1. wurtzite boron nitride, under biaxial strain of +0.5% in the (11-20) plane: revM11 computed band gap 11.92 eV; vs experimental value: unstrained BN (hexagonal, P63/mmc): band gap = 5.97 eV (bulk)
2. TiSTe in R-3m: HSE06+D3(BJ) computed band gap 0.00 eV
3. AlGa3Se8 in P1: HSE06+D3(BJ) computed band gap 1.49 eV
4. ordered Mg0.5Cd0.5O in R-3m, under biaxial strain of +2% in the (0001) plane: DD-PBE0 computed band gap 3.04 eV
5. ordered AlP0.5As0.5 in P-4m2: PBEsol+D3 computed band gap 1.29 eV
6. SrPtSb in P63/mmc: BEEF-vdW computed band gap 0.00 eV
7. Ag2GaAl2 in P-3m1: DFT (LDA) computed band gap 0.00 eV
8. NaBaLaWO6 in F-43m: DD-PBE0 computed band gap 4.35 eV
9. ordered In0.5Ga0.5S0.25Te0.75 in P3m1: HSE06+D3(BJ) computed band gap 0.94 eV
10. Pt2CuIn in P4/mmm: hybrid DFT (HSE06) computed band gap 0.00 eV
11. InPbTe in R-3m: DFT (LDA) computed band gap 0.00 eV
12. ReFePd in P3m1: HLE17 (remark: not the ground state; doubtful) computed band gap 0.00 eV
13. V2MnIr3 in P4/mmm: HISS computed band gap 0.00 eV
14. Lu2Ti2O7 (lutetium titanate) in C2/m, +3% [001] uniaxial strain, lateral dimensions fixed: hybrid DFT (HSE06) computed band gap 5.48 eV
15. MgTlAsCl6 in P312, on the lattice of MgTlSbCl6: hybrid DFT (HSE06) computed band gap 4.16 eV
16. Sr2GaSbO6 in I4/m: r2SCAN+D3(BJ) computed band gap 2.36 eV; vs experimental value: band gap = 3.83 eV (B-site ordered tetragonal double perovskite, powder, 300 K, diffuse reflectance)
17. Zr2TiAg in P4_2/mmc: WC computed band gap 0.00 eV
18. SrMgZnIn2 in I-4m2: LDA (VWN) computed band gap 0.00 eV
19. LiBaP in P6_3/mmc: GW (G₀W₀@HSE06) computed band gap 2.00 eV
20. SrLaAgS3 in C2/m: hybrid DFT (HSE06) computed band gap 1.94 eV
21. Ga2Si2O7 in Fd-3m, lattice fixed to that of In2Si2O7: OFR2 computed band gap 0.88 eV
22. AgSbF6 (silver hexafluoroantimonate) in R-3, P = 3 GPa: HISS computed band gap 5.03 eV
23. YClIBr in C2: HISS computed band gap 4.81 eV
24. ordered In0.5Ga0.5N in P-4m2, under biaxial strain of -2% in the (100) plane: DFT-PBEsol computed band gap 0.33 eV; vs experimental value: In0.5Ga0.5N (alloy, wurtzite, P63mc): band gap = 1.75 eV (film, 295 K, optical absorption)